Simulation summary

We ran HSE06 on a sheet of ScSbSeTe2 and found that its theoretical VBM–CBM gap is 1.67 eV.

We ran PBEsol on CrN2Ti (P-6m2) and found that its theoretical VBM–CBM gap is 0.00 eV.

When Ge2HfO8Si (Pmmm) is calculated with LDA, the theoretical VBM–CBM gap is 1.28 eV.

In experiments on InTe (tetragonal TlSe-type, I4/mcm) at ambient pressure, the band gap is 0.4 eV (77 K, scanning tunnelling spectroscopy). We ran LDA on rock salt InTe (at a pressure of 1 GPa) and found that its theoretical VBM–CBM gap is 0.00 eV.

As measured, NO2SrTa (I4/mcm) has a band gap of 2.1 eV. When perovskite NO2SrTa (I4/mcm) is calculated with r2SCAN, the theoretical VBM–CBM gap is 1.21 eV.

Measurements on ZrO2 (P21/c) at ambient pressure find a band gap of 5.5 eV. When monoclinic ZrO2 (P21/c) (at 4 GPa) is calculated with HSE06@PBE, the theoretical VBM–CBM gap is 5.74 eV.

When GeSiO4 (C2) is calculated with PBE0, the theoretical VBM–CBM gap is 6.67 eV.

We ran WC on ordered Sn0.25Si0.75O2 (C2/m) (ε_biax = +1% in the (100) plane, all other strains zero) and found that its theoretical VBM–CBM gap is 2.62 eV.

We ran PBEsol on ordered Rb0.5K0.5CdF3 (P4/mmm) and found that its theoretical VBM–CBM gap is 2.94 eV.

We ran GW (G0W0 from PBE) on GeSiP2 (P3m1) (at 1 GPa) and found that its theoretical VBM–CBM gap is 1.35 eV.

Measurements on unstrained GaSe (P-6m2) find a band gap of 2.03 eV (300 K, quoted from Bube 1960). We ran LDA on 2H epsilon-GaSe (uniaxially strained by +2.4% along [11-20]) and found that its theoretical VBM–CBM gap is 0.36 eV.

When ordered Cd0.5Zn0.5O (P-4m2) (uniaxially strained by +1.5% along [100]) is calculated with PBEsol, the theoretical VBM–CBM gap is 0.00 eV.

We ran SCAN on LaYPt4Si4 (Cmmm) (+1% uniaxial strain along [100]) and found that its theoretical VBM–CBM gap is 0.00 eV.

When ordered Sn0.625Ge0.125Si0.25 (Cm) is calculated with r²SCAN+D3(BJ), the theoretical VBM–CBM gap is 0.00 eV.

When CaCo2Zn9 (P6/mmm) (-1.2% biaxial strain in the (0001) plane) is calculated with PBEsol, the theoretical VBM–CBM gap is 0.00 eV.

We ran PBE on Al4MoNb (P2) and found that its theoretical VBM–CBM gap is 0.00 eV.

We ran LAK on HfPtSi (F-43m) (+1% uniaxial strain along [001]) and found that its theoretical VBM–CBM gap is 1.57 eV.

When AuO2V (R-3m) (ISPIN = 1) is calculated with HSE06, the theoretical VBM–CBM gap is 0.00 eV.

We ran PBEsol+D3 on Cu3In2AlO6 (C2/m) (+4.5% uniaxial strain along [001]) and found that its theoretical VBM–CBM gap is 0.59 eV.

When Fe2Pt3Ni3 (P-4m2) (-3% biaxial strain in the (001) plane) is calculated with r2SCAN, the theoretical VBM–CBM gap is 0.00 eV.

When ZnZrI6 (R3) (+1.5% shear strain between [11-20] and [1-100]) is calculated with PBE+D3(BJ), the theoretical VBM–CBM gap is 1.36 eV.

Experimentally, OPb (tetragonal alpha-OPb, P4/nmm) has a band gap of 1.9 eV (optical measurement). When OPb (Cmce) is calculated with HSE06@PBE, the theoretical VBM–CBM gap is 2.57 eV.

When ordered Sn0.25Ge0.5Si0.25O2 (C2) ((100) biaxial strain, ε = +3%) is calculated with GW (G0W0 from PBE), the theoretical VBM–CBM gap is 5.51 eV.

Experiment gives In0.5Al0.5N (alloy, wurtzite, P63mc) an optical gap of 2.56 eV (film, sputtered on sapphire, degenerate n-type 10^20-10^21 cm-3, Burstein-Moss shifted). When ordered In0.5Al0.5N (P3m1) is calculated with PBE0, the theoretical VBM–CBM gap is 2.78 eV.